Simulation summary

Formula, Space group, Case, Theory, Remark, Result, experiment
Ba2CaF6, Immm, -, r²SCAN, -, computed band gap 7.29 eV, -
BeLiP, P4/nmm, [001] axis strained uniaxially by +0.75%, GGA-PBEsol, -, mean electron mass 0.32 electron masses, -
Ca3S4Sr, P4/mmm, [110] axis strained uniaxially by +0.75%, BEEF-vdW, -, volume 25.1 Å³ per atom, -
HfS2, R-3m, at 0.5 GPa, PET-OMat-S+D3(BJ) (machine-learned potential), without LO-TO splitting, top optical phonon 340 cm⁻¹, HfS2 (P-3m1) at ambient pressure: highest zone-centre phonon = 338 cm⁻¹ (Raman at room temperature)